orthorhombic Al₄CoLa (Pmma, no. 51) by CHGNet 0.3.0 (machine-learned potential) => volume per atom 18.4 Å^3/atom; vs expt.: volume 18.40 Å³/atom (diffraction)
rhombohedral GaS (R3̄m, no. 166), uniaxial [11̄00] strain of -3% by GW (G0W0 from PBE) => calculated Eg (direct) 2.748 eV; vs expt.: GaS (3-layer polytype, R-3m): band gap 2.55 eV (film, room-temperature photoluminescence)
MgMnSe2 (P-4m2), at 1.5 GPa by r²SCANh => calculated band-gap energy 3.65 eV
tetragonal Al₄CoIr₂Ni (P4/mmm, no. 123) by PET-OMat-S (machine-learned potential) => softest optical mode frequency at q = 0 (negative if unstable) 106.0 cm⁻¹
rhombohedral Cd₂Dy₄LiRe (R3̄m, no. 166) by SevenNet-l3i5 (machine-learned potential) => volume per atom 24.6 Å^3/atom
β-Co by DFT-PBE => θD from the mean sound velocity 502.0 K; vs expt.: Debye temperature 410 K (cubic)
Tl2MnNb6O18 (P-3m1) by DFT-r2SCAN => total magnetic moment per atom 0.11 Bohr magnetons per atom
tetragonal NbP (I4₁md, no. 109), +2.25% (001) biaxial strain by DFT-PBE => softest optical mode frequency at q = 0 (negative if unstable) 168.2 cm⁻¹